DFT results

HSE gives Bi2ScS4Br in Pnma a theoretical smallest direct band-gap energy Eg,dir of 2.35 eV. r²SCAN0 predicts that Sr6ScAl(BO3)6 in R-3 has a theoretical smallest direct band-gap energy Eg,dir of 8.17 eV, a mass density of 4.25 g/cc and an energy relative to competing phases of -15 meV/atom. Experiment gives Li2SrGeS4 (I-42m) a band gap of 3.75 eV (tetragonal) and a band gap of 3.75 eV (powder, optical absorption edge). HSE gives Li2SrGeS4 in I-42m a theoretical smallest direct band-gap energy Eg,dir of 3.24 eV and a theoretical band gap with SOC of 3.24 eV. HSE predicts that monoclinic ZnSiO3 pyroxene has a theoretical smallest direct band-gap energy Eg,dir of 5.70 eV. B3LYP gives MgBeGe2As4 in I-4 a theoretical smallest direct band-gap energy Eg,dir of 1.60 eV, a theoretical band gap with SOC of 1.39 eV, a mass density of 4.31 g/cc and an energy relative to competing phases of 38 meV/atom. r²SCAN gives Y2Zr2O7 in Fd-3m a theoretical smallest direct band-gap energy Eg,dir of 3.42 eV. r²SCAN0 gives La2Si3O9 in P-1 a theoretical smallest direct band-gap energy Eg,dir of 7.26 eV, a mass density of 3.94 g/cc and an energy relative to competing phases of 146 meV/atom. HSEsol predicts that K2CuSb in Cmcm has a theoretical smallest direct band-gap energy Eg,dir of 1.93 eV, a theoretical band gap with SOC of 1.70 eV, a mass density of 3.44 g/cc and an energy relative to competing phases of -18 meV/atom.